At the PW91 level, a two-dimensional structure of WNbS2Te2 (remark: doubtful) shows a work function of 4.84 eV.

According to PBE0, SrTiO3 (P63/mmc) (+3.6% biaxial strain in the (0001) plane, other dimensions held) has a theoretical smallest direct gap of 3.937 eV. In the lab, unstrained SrTiO3 (Pm-3m) shows a smallest direct gap of 3.85 eV (spectroscopic ellipsometry at room temperature).

At the Stillinger-Weber (force field) level, Cd3SSe2 (R3) (+2% biaxial strain in the (0001) plane) shows a volume of 27.5 Å³ per atom.

According to GFN1-xTB (tight binding), TiSi6C7 (R3m) (-0.75% uniaxial strain along [0001]) has a mean electron mass of 1.63 electron masses.

According to PBE, Ni3Pt (P-6m2) has a Drude plasma energy (along c) of 5.394 eV, a resistivity times mean free path, ρλ (mean over directions) of 5.289 10⁻¹⁶ Ω m², a resistivity times mean free path, ρλ (in the basal plane) of 5.303 10⁻¹⁶ Ω m² and a resistivity times mean free path, ρλ (along c) of 5.260 10⁻¹⁶ Ω m².

According to SevenNet-0 (machine-learned potential), high-temperature Ru2Ge3 (+1.5% biaxial strain in the (001) plane) has a volume of 15.9 Å³ per atom. In experiments on unstrained Ru2Ge3 (P-4c2), the volume is 14.76 Å³/atom (diffraction).

At the SevenNet-0 (machine-learned potential) level, MgZnGe2O6 (R3) (remark: without LO-TO splitting) shows a top optical phonon of 663 cm⁻¹.

According to r2SCAN, Cu3Pd5 (I4/mmm) has a theoretical band gap of 0.00 eV.

At the RPBE level, PtPdCl8 (Imm2) shows a bulk modulus of 22 GPa.

At the MACE-MPA-0 (machine-learned potential) level, HfNb2SnO8 (P-4m2) (remark: without LO-TO splitting) shows a top optical phonon of 637 cm⁻¹.

At the PBEsol level, Mn2OS (R-3m) (spins alternating (10-10) planes) shows a density of 5.159 g/cm³ and a mean distance to the nearest neighbour of 2.220 Å.

According to PBEsol, ZrTiS4 (P-4m2) has a density of 3.936 g/cm³, a mean distance to the nearest neighbour of 2.471 Å, a lattice constant a of 4.270 Å, a lattice constant c of 6.187 Å and a mean distance from the S site to its 2 nearest neighbours of 2.471 Å.

According to PBE, Rb2IBr (P4/mmm) (on the lattice of Cs2IBr) has a theoretical smallest direct gap of 3.159 eV.

According to r2SCAN, AgSn2 (Fm-3m) has a volume of 25.3 Å³ per atom.

According to PBEsol, Pt2Pd3Ge2Sn3 (P3m1) (at 4 GPa) has a volume of 19.0 Å³ per atom.

At the WC level, Fe3Pd (P-6m2) shows a density of states within about 0.2 eV of the Fermi level of 1.188 states/eV per atom, a mean Fermi velocity of 2.381 10⁵ m/s, a spin polarisation near the Fermi level of -73.36 % and a largest spin moment on one atom of 2.792 μB.

At the rSCAN level, WZ InP (remark: without LO-TO splitting) shows a top optical phonon of 331 cm⁻¹. Experimentally, InP (F-43m) has a highest zone-centre phonon of 304 cm⁻¹ (at room temperature, by Raman scattering, on a single crystal).

According to PBEsol, Ga2AsCl (Pmn21) (-1% biaxial strain in the (001) plane) has a longest distance from Cl to its first shell of neighbours of 2.555 Å and a strain normal to the (001) plane of 1.002 %.

According to PW91, ZrSn2SiO8 (P3m1) has a hole mass (harmonic mean over directions) of 3.017 m_e.

At the LDA level, Ru2CoAl3 (Pmmm) shows an energy of formation of -0.65 eV per atom.

At the PBEsol level, In3P2As (P3m1) shows a lattice constant a of 4.206 Å, a lattice constant c of 10.30 Å, a density of 5.063 g/cm³ and a mean distance to the nearest neighbour of 2.559 Å.

At the PBE level, AlB2P2Sb (P3m1) (at 2.5 GPa) (remark: without LO-TO splitting) shows a top optical phonon of 713 cm⁻¹.

According to SevenNet-0 (machine-learned potential), baddeleyite TiO2 has a lowest optical phonon at the zone centre (negative if imaginary) of 126.4 cm⁻¹.

At the GFN1-xTB (tight binding) level, Al6PAs5 (Cm) shows an elastic Debye temperature of 339.3 K.